{"formula": "gold copper iron phosphide AuCuFe2P2", "sg": "P-4m2, #115", "xc": "MACE-MPA-0 (machine-learned potential)", "cell volume per atom [Å³ per atom]": 13.9}
{"formula": "Co2Ni2Cu intermetallic", "sg": "R3m, #160", "case": "biaxial ε_∥ = -0.75%, (0001) plane", "xc": "LDA", "cell volume per atom [Å³ per atom]": 10.1}
{"formula": "SnSi6C7", "sg": "R3m, #160", "xc": "PBE", "cell volume per atom [Å³ per atom]": 11.3}
{"formula": "rubidium chromium tin oxide RbCrSn3O8", "sg": "Cm, #8", "xc": "PBE+U", "cell volume per atom [Å³ per atom]": 13.9}
{"formula": "ordered Ga0.5In0.5N", "sg": "R-3m, #166", "xc": "SevenNet-l3i5 (machine-learned potential)", "cell volume per atom [Å³ per atom]": 11.4}
{"formula": "molybdenum tungsten oxide Mo2WO9", "sg": "P-3m1, #164", "xc": "r2SCAN", "cell volume per atom [Å³ per atom]": 13.6}
{"formula": "BiSbTe3", "sg": "R3m, #160", "xc": "MACE-MPA-0+D3(BJ) (machine-learned potential)", "cell volume per atom [Å³ per atom]": 32.7}
{"formula": "tin zinc oxide Sn2Zn3O5", "sg": "Imm2, #44", "xc": "AM05", "cell volume per atom [Å³ per atom]": 15.3}
{"formula": "magnesium thallium hydride MgTlH3", "sg": "Pm-3m, #221", "case": "biaxial ε_∥ = +1%, (110) plane", "xc": "PBE", "cell volume per atom [Å³ per atom]": 13.4}
{"formula": "Na3BN2", "sg": "P21/c", "case": "+1.6% biaxial strain in the (100) plane", "xc": "PBEsol", "cell volume per atom [Å³ per atom]": 13.9, "expt.": "unstrained Na3BN2 (P21/c): volume = 13.87 Å³/atom (diffraction)"}
{"formula": "CdZn4Te5", "sg": "I-4m2", "case": "+0.5% biaxial strain in the (001) plane", "xc": "bond-order (force field)", "cell volume per atom [Å³ per atom]": 28.7}
{"formula": "NiAs-type PtBi", "sg": "P63/mmc", "xc": "PET-MAD-S 1.6 (machine-learned potential)", "cell volume per atom [Å³ per atom]": 23.1, "expt.": "volume = 22.13 Å³/atom (diffraction)"}
{"formula": "Al3NPAs", "sg": "P3m1, #156", "xc": "PBEsol", "cell volume per atom [Å³ per atom]": 17.5}
{"formula": "AsSbI6", "sg": "R3, #146", "xc": "PET-MAD-S 1.6+D3(BJ) (machine-learned potential)", "cell volume per atom [Å³ per atom]": 38.8}
{"formula": "Co4TiZrSi4", "sg": "C2/m", "xc": "PET-OMat-S (machine-learned potential)", "cell volume per atom [Å³ per atom]": 13.2}
{"formula": "silver copper oxide AgCu3O2", "sg": "Cmce, #64", "case": "biaxial ε_∥ = +1%, (001) plane", "xc": "PET-OMAD-S (machine-learned potential)", "cell volume per atom [Å³ per atom]": 13.8}
{"formula": "2H-gallium(III) antimonide", "xc": "WC", "cell volume per atom [Å³ per atom]": 28.6}
{"formula": "SrPd2As2", "sg": "I4/mmm", "case": "at 2 GPa", "xc": "PBE", "cell volume per atom [Å³ per atom]": 20.0}
{"formula": "WMo2S6", "sg": "Cm", "case": "+1.5% uniaxial strain along [010]", "xc": "GFN1-xTB (tight binding)", "cell volume per atom [Å³ per atom]": 17.5}
{"formula": "dicesium tin hexaiodide double perovskite", "case": "biaxial ε_∥ = -2%, (001) plane", "xc": "PET-MAD-S 1.6+D3(BJ) (machine-learned potential)", "cell volume per atom [Å³ per atom]": 42.2, "expt.": "unstrained Cs2SnI6 (Fm-3m): volume = 43.67 Å³/atom (293 K, diffraction)"}
{"formula": "TaTiRu2Rh2Co2", "sg": "Pmmm", "case": "+2.4% biaxial strain in the (001) plane", "xc": "PET-OMAD-S (machine-learned potential)", "cell volume per atom [Å³ per atom]": 13.4}
{"formula": "KTaF6 (potassium hexafluorotantalate(V))", "sg": "P4_2/mcm, #132", "xc": "SevenNet-l3i5 (machine-learned potential)", "cell volume per atom [Å³ per atom]": 17.8}
{"formula": "As8Te9", "sg": "R-3m, #166", "xc": "LDA", "cell volume per atom [Å³ per atom]": 26.3}
{"formula": "titanium tungsten oxide TiWO5", "sg": "I4mm, #107", "case": "external pressure of 9 GPa", "xc": "MACE-MPA-0 (machine-learned potential)", "cell volume per atom [Å³ per atom]": 16.7}